Calculated properties

Calculations on C4H9N5 in No. 15 ((001) in-plane biaxial strain of -0.5%) with HSE06+D3 yield a calculated E_g^dir of 6.987 eV, an energy relative to the unstrained structure of 0.105 meV atom⁻¹ and an average in-plane stress (tensile positive) of -0.163 GPa. In the lab, MoMgO4 (C2/m) shows an optical gap of 4.97 eV (the energy at which the edge's Urbach tails converge, from 100 to 500 K, by optical absorption, on a single crystal). With HSE06, we obtain for MoMgO4 in No. 15 a calculated E_g^dir of 4.153 eV. Calculations on K3RbI4 in No. 65 with HSE06 yield a calculated E_g^dir of 4.837 eV, a G_VRH of 5.71 GPa, an E_Hill of 14.56 GPa, an isotropic Poisson ratio (VRH) of 0.276, a longitudinal sound velocity v_l (polycrystalline) of 2.428 km/s and a transverse sound velocity v_t of the polycrystalline aggregate of 1.351 km/s. Calculations on CI3F3Si in No. 12 with HSE06+D3 yield a calculated E_g^dir of 4.120 eV. Calculations on Rb2K2Mg2SnSi in Amm2 with vdW-DF-cx (remark: doubtful: the gap is so narrow that the bands may be crossed or inverted) yield a calculated E_g^dir of 0.368 eV. Calculations on Mo4SeTe7 in No. 156 (under biaxial strain of -3.6% in the (0001) plane, other dimensions fixed) with PBE0@PBE yield a calculated E_g^dir of 1.968 eV. Calculations on Ca5P8 in No. 12 ((001) in-plane biaxial strain of +1%) with MVS yield a calculated E_g^dir of 1.677 eV. Calculations on Ca2GeSb2 in No. 36 with HSE06 yield a calculated E_g^dir of 0.792 eV. With r²SCAN, we obtain for SnZnCu2S4 in No. 42 a calculated E_g^dir of 0.365 eV. With r2SCANh, we obtain for BeRb4AsP in No. 160 (cell parameters taken from Cs4BeAsP) a calculated E_g^dir of 1.389 eV. With RS-DDH, we obtain for CO2 in No. 167 (at a pressure of 0.5 GPa) a calculated E_g^dir of 11.70 eV. Calculations on Al2Na2As3 in No. 14 ((010) in-plane biaxial strain of +1.2%) with PBEsol+D3(BJ) yield a calculated E_g^dir of 1.232 eV. Calculations on KSe3 in No. 5 with B1WC yield a calculated E_g^dir of 2.297 eV. Calculations on RhBa3C3N3 in No. 176 (at a pressure of 6 GPa) with HSE06 yield a calculated E_g^dir of 1.778 eV. In experiments on unstrained InAgSe2 (chalcopyrite, I-42d), the band gap is 1.2 eV (298 K). Calculations on InAgSe2 in No. 84 (ε_[100] = -1%, uniaxial) with r²SCAN yield a calculated E_g^dir of 2.876 eV. Calculations on Si5Ge4Sn in Imm2 (-1.2% uniaxial strain along [001]) with HSE06 yield a calculated E_g^dir of 0.611 eV, an energy relative to the unstrained structure of 1.170 meV atom⁻¹ and a σ (uniaxial, tension positive) of -1.333 GPa. Measurements on BiOF (P4/nmm) find a band gap of 3.6 eV (approximate value). Calculations on BiOF in No. 166 with HISS yield a calculated E_g^dir of 5.226 eV. Measurements on InS (Pnnm) find a smallest direct gap of 2.58 eV (orthorhombic, single crystal, 10 K, optical absorption). With HSE06, we obtain for InS in No. 58 a calculated E_g^dir of 2.675 eV and a harmonic mean of the directional hole effective masses of 0.674 m₀. With evGW@r2SCAN, we obtain for La2RbKO4 in No. 187 a calculated E_g^dir of 6.228 eV. Calculations on ZrGeO4 in No. 14 with HSEsol yield a calculated E_g^dir of 4.217 eV. With MS1, we obtain for MgLi2SnS4 in I-42m a calculated E_g^dir of 2.868 eV. Calculations on Be2Cd3S5 in No. 44 (cell parameters taken from Cd3Be2Se5) with GLLB-SC yield a calculated E_g^dir of 2.820 eV. With DD-PBE0, we obtain for Li6PO5I in F-43m (+3% biaxial strain in the (001) plane) a calculated E_g^dir of 8.047 eV. With GW (G0W0@HSE06), we obtain for Ga3AlN3P in R3m (-1.5% biaxial strain in the (0001) plane) a calculated E_g^dir of 1.224 eV. Calculations on AlRbSe2O8 in No. 164 (at a pressure of 16 GPa) with mBJ yield a calculated E_g^dir of 5.801 eV. Calculations on VInO4 in No. 63 (at a pressure of 15 GPa) with SCAN yield a calculated E_g^dir of 2.703 eV. Calculations on In3ScC3 in No. 194 with HSE12s yield a calculated E_g^dir of 1.158 eV and a harmonic mean of the directional hole effective masses of 0.237 m₀. With TASK, we obtain for HfPbSe3 in No. 38 a calculated E_g^dir of 1.901 eV. Calculations on KCO2H in No. 63 (under biaxial strain of +2% in the (100) plane, other dimensions fixed) with HSE06 yield a calculated E_g^dir of 6.218 eV, a median optical transition energy of 14.54 eV, an energy relative to the unstrained structure of 0.845 meV atom⁻¹ and an average in-plane stress (tensile positive) of 0.755 GPa. Calculations on HgF in No. 139 (at a pressure of 0.5 GPa) with RS-DDH yield a calculated E_g^dir of 4.030 eV. Calculations on Zn5Hg2S7 in No. 119 with HSE06 yield a calculated E_g^dir of 1.737 eV and a harmonic mean of the directional hole effective masses of 0.504 m₀. With DD-r2SCANH, we obtain for PdCsO6I in No. 149 a calculated E_g^dir of 4.009 eV.